DFT results

Formula, Space group, System, Functional, Result, experiment
trigonal As2 Sn2 Te5, P-3m1, "P(As) center, P doping level: 12.5%", r2SCAN+rVV10, "cell length a 4.219 Å; cell parameter along the c axis 17.28 Å; doped-site bond distance d_avg, averaged over the 6 nearest neighbours 2.900 Å; volumetric strain based on volume per atom -0.103 %", -
monoclinic As2 Pd7 Te2 Zn1, C2/m, "Pt(Pd) center (6-fold site), 1 in every 28 substituted", DFT (r2SCAN), "cell length a 5.569 Å; unit-cell parameter b 5.572 Å; cell parameter along the c axis 14.82 Å; doped-site bond distance d_avg, averaged over the 6 nearest neighbours 2.690 Å; volumetric strain based on volume per atom 0.021 %", -
CaMn2SnO6, R3, "Mg substituting for Mn (site 2 of 2), 1 in 8", hybrid DFT (HSE06), "cell length a 5.248 Å; cell parameter along the c axis 14.48 Å; doped-site bond distance d_avg, averaged over the 6 nearest neighbours 2.172 Å; volumetric strain based on volume per atom -0.917 %", -
Ca3CoIn3Sn2, P-62m, -, DFT (r2SCAN), cell length a 8.077 Å; cell parameter along the c axis 3.923 Å, -
tetragonal Pd8 V1, I4/mmm, "Au(Pd) center (next to 10 Pd and 2 V), 1 in every 24 substituted", DFT (r2SCAN), "cell length a 8.257 Å; cell parameter along the c axis 3.882 Å; doped-site bond distance d_avg, averaged over the 12 nearest neighbours 2.767 Å; volumetric strain based on volume per atom 0.722 %", -
rhombohedral Cu1 Zn1, R-3m, "Na(Zn) center, +1.5% biaxial strain in the (111) plane, 1/16 doping", DFT-PBEsol, "cell length a 4.182 Å; cell parameter along the c axis 5.050 Å; doped-site bond distance d_avg, averaged over the 8 nearest neighbours 2.652 Å; volumetric strain based on volume per atom 0.910 %", -
zircon-type LuVO4, I41/amd, "La substituting for Lu, 1 in 6", DFT-PBEsol, "cell length a 7.082 Å; cell parameter along the c axis 6.225 Å; doped-site bond distance d_avg, averaged over the 8 nearest neighbours 2.427 Å; volumetric strain based on volume per atom 2.981 %", -
AuBiOSe, P21, "As substituting for Se (site 1 of 2), 1 in 8", DFT-PBEsol, "cell length a 5.630 Å; unit-cell parameter b 5.679 Å; cell parameter along the c axis 10.40 Å; doped-site bond distance d_avg, averaged over the 2 nearest neighbours 2.481 Å; volumetric strain based on volume per atom -0.089 %", -
bcc elemental iron, Im-3m, "Ta(Fe) center, Ta doping level: 3.12%", DFT-PBEsol, "cell length a 2.805 Å; doped-site bond distance d_avg, averaged over the 8 nearest neighbours 2.488 Å; volumetric strain based on volume per atom 1.902 %", -
orthorhombic In1 Ni4 Sb1, Cmcm, -, DFT (r2SCAN), cell length a 3.744 Å; unit-cell parameter b 17.54 Å; cell parameter along the c axis 5.134 Å; D_calc 9.284 g/cm^3; average nearest-neighbor distance 2.514 Å; minimum nearest-neighbour distance 2.424 Å, -
GeBrAt, P3m1, "Se substituting for At, 1 in 9", r2SCAN+rVV10, "cell length a 4.117 Å; cell parameter along the c axis 6.653 Å; doped-site bond distance d_avg, averaged over the 3 nearest neighbours 2.562 Å; volumetric strain based on volume per atom -3.141 %", -
rhombohedral S2 Se2 Ta1 W1, R3m, "As(S) center (next to 3 W), As doping level: 5.56%", r2SCAN+D3(BJ), "cell length a 3.318 Å; cell parameter along the c axis 37.57 Å; doped-site bond distance d_avg, averaged over the 3 nearest neighbours 2.537 Å; volumetric strain based on volume per atom 0.146 %", -
monoclinic sodium manganese orthosilicate (Na2MnSiO4), Pc, -, DFT (r2SCAN), cell length a 5.319 Å; unit-cell parameter b 5.624 Å; cell parameter along the c axis 8.741 Å, -
triclinic Al4 As2 Ga3 Sb5, P1, -, DFT (r2SCAN), cell length a 4.266 Å; unit-cell parameter b 7.377 Å; cell parameter along the c axis 12.76 Å, -
rhombohedral barium bismuth oxide, -, "Pd(Bi) center (site 2 of 2), 1 in every 8 substituted", DFT (r2SCAN), "cell length a 6.108 Å; cell parameter along the c axis 14.88 Å; doped-site bond distance d_avg, averaged over the 6 nearest neighbours 2.083 Å; volumetric strain based on volume per atom -3.330 %", -
NaMo6Se8, R-3, -, DFT (r2SCAN), cell length a 9.708 Å; cell parameter along the c axis 11.81 Å, "a = 9.572, c = 11.716 Å (300 K, diffraction)"
rhombohedral Cu2 Ge2 Mg2 Y1, R-3m, "Sb(Ge) center, 1 in every 8 substituted", DFT (r2SCAN), "cell length a 4.239 Å; cell parameter along the c axis 24.46 Å; doped-site bond distance d_avg, averaged over the 3 nearest neighbours 2.550 Å; volumetric strain based on volume per atom 1.767 %", -
Fe2IrCo2NiGa2, P-4m2, -, DFT-PBEsol, cell length a 3.815 Å; cell parameter along the c axis 6.518 Å, -
rhombohedral Mn5Al8, -, "Si(Mn) center (next to 6 Al and 6 Mn), 1 in every 10 substituted", DFT (r2SCAN), "cell length a 13.00 Å; cell parameter along the c axis 7.695 Å; doped-site bond distance d_avg, averaged over the 12 nearest neighbours 2.616 Å; volumetric strain based on volume per atom 1.407 %", -
monoclinic Au1 In1 Pd4, C2/m, -, DFT (r2SCAN), cell length a 8.918 Å; unit-cell parameter b 3.940 Å; cell parameter along the c axis 5.771 Å; D_calc 12.73 g/cm^3; average nearest-neighbor distance 2.811 Å; interaxial angle β in the conventional cell 108.4 °, -
orthorhombic Cl6 K1 V1, Imm2, -, DFT-PBEsol, cell length a 6.769 Å; unit-cell parameter b 6.791 Å; cell parameter along the c axis 9.556 Å; D_calc 2.289 g/cm^3; average nearest-neighbor distance 2.395 Å; mean nearest-neighbour (NN) distance of potassium for a coordination number of 12 3.389 Å, -
tetragonal Ag1 Pd5 Y2, I4/mmm, "Cu(Ag) center, 1 in every 4 substituted", DFT (r2SCAN), "cell length a 5.873 Å; cell parameter along the c axis 8.023 Å; doped-site bond distance d_avg, averaged over the 12 nearest neighbours 2.865 Å; volumetric strain based on volume per atom -0.840 %", -
monoclinic In3 Rh4 Sc1, C2/m, -, DFT (r2SCAN), cell length a 7.853 Å; unit-cell parameter b 4.533 Å; cell parameter along the c axis 7.822 Å; D_calc 10.14 g/cm^3; average nearest-neighbor distance 2.752 Å; mean nearest-neighbour (NN) distance of rhodium for a coordination number of 8 2.772 Å, -
monoclinic Al1 Cl6 Co1, C2, -, r2SCAN+rVV10, cell length a 5.826 Å; unit-cell parameter b 10.08 Å; cell parameter along the c axis 6.027 Å; D_calc 2.948 g/cm^3; average nearest-neighbor distance 2.257 Å; interaxial angle β in the conventional cell 108.1 °, -
tetragonal Al1 La14 Y1, P4/mmm, -, DFT (r2SCAN), cell length a 7.362 Å; cell parameter along the c axis 10.33 Å, -
BaCaCuBiO5, P4mm, -, DFT (r2SCAN), cell length a 4.004 Å; cell parameter along the c axis 8.577 Å, -
MnCo4Ga3, R-3m, -, DFT-PBEsol, cell length a 4.003 Å; cell parameter along the c axis 19.65 Å, -
orthorhombic La1 Sn1, Cmcm, -, DFT (r2SCAN), cell length a 4.834 Å; unit-cell parameter b 12.01 Å; cell parameter along the c axis 4.448 Å; D_calc 6.625 g/cm^3; average nearest-neighbor distance 3.187 Å; minimum nearest-neighbour distance 3.042 Å, "a = 4.763, b = 11.911, c = 4.409 Å (single crystal, single-crystal X-ray diffraction, on the paper's own axes)"
hexagonal Al3 Ru1 Sc3 Sn2, P-62m, "Hf(Sc) center, 1 in every 9 substituted", DFT (r2SCAN), "cell length a 6.966 Å; cell parameter along the c axis 4.178 Å; doped-site bond distance d_avg, averaged over the 11 nearest neighbours 3.099 Å; volumetric strain based on volume per atom -0.353 %", -
HfSeTe, I-4m2, "Cl substituting for Se, 1 in 8", DFT (r2SCAN), "cell length a 7.915 Å; cell parameter along the c axis 11.16 Å; doped-site bond distance d_avg, averaged over the 3 nearest neighbours 2.723 Å; volumetric strain based on volume per atom -1.084 %", -
tetragonal Ca2 Mg5 Y1, I4/mmm, -, DFT (r2SCAN), cell length a 5.378 Å; cell parameter along the c axis 15.41 Å, -
monoclinic S1 Se3 Te1 Zn5, Cm, -, DFT (r2SCAN), cell length a 6.987 Å; unit-cell parameter b 4.034 Å; cell parameter along the c axis 16.62 Å, -